Calculations on a neutral sulfur antisite on the chlorine site in NbS₂Cl₂ [C2/m] (supercell of 30 atoms) with vdW-DF-cx yield a total magnetization of the cell of 0.999 μB and a largest on-site spin moment of 0.337 μB. When GaAlO3 (alloy, R-3c) is measured, the band gap is 6.45 eV (film, XPS energy-loss onset). With HSE06@PBE, we obtain for GaAlO₃ [P1] a calculated maximum gap around the Fermi energy of 4.764 eV and a calculated E_gap (HOMO-LUMO) of 4.764 eV.